Computed values

We ran r2SCAN on TaO2Cl in #123 and found that its calculated band gap is 1.60 eV.
When TaVO4 in #113 (treated as non-magnetic) is calculated with PBEsol, the calculated band gap is 0.00 eV.
We ran PBE+D3(BJ) on MoSeTe in #186 and found that its calculated band gap is 0.55 eV.
We ran HSE06 on TiSiO4 in Cmmm and found that its calculated band gap is 2.66 eV.
When HfS3 in #11 is calculated with LDA, the calculated band gap is 0.94 eV. Experiment gives it a band gap of 2.45 eV (monoclinic P2_1/m, single crystal, UV-VIS absorption).
When TiNiSi in F-43m is calculated with PBEsol, the calculated band gap is 0.76 eV.
When NaLiC2 in #44 ((010) in-plane biaxial strain of +3%) is calculated with GW (G₀W₀@PBE), the calculated band gap is 5.65 eV.
We ran HSE06 on an isolated sheet of Hf2TiS6 and found that its calculated band gap is 1.39 eV.
We ran r2SCAN on MoSiC2 in P3m1 (+1% biaxial strain in the (10-10) plane) and found that its calculated band gap is 0.00 eV.
When TaTi2C3 in Immm (+2.25% shear strain between [001] and [100]) is calculated with vdW-DF, the calculated band gap is 0.00 eV.
We ran LDA (VWN) on an isolated sheet of Ge2SSe and found that its calculated band gap is 1.03 eV.
When Hf2HF in #115 (pressure: 6 GPa) is calculated with r2SCAN, the calculated band gap is 0.00 eV.
We ran PBE on GeSi7 in #25 and found that its calculated band gap is 0.52 eV.
We ran PBE on GaN and found that its calculated band gap is 1.98 eV. In experiments on it, the band gap is 3.4 eV (bulk).
When Ge3C in R3m (at 4 GPa) is calculated with GFN1-xTB (tight binding), the calculated band gap is 0.00 eV.
When HfSnS4 in #156 ((0001) in-plane biaxial strain of +2%) is calculated with PBE, the calculated band gap is 0.97 eV.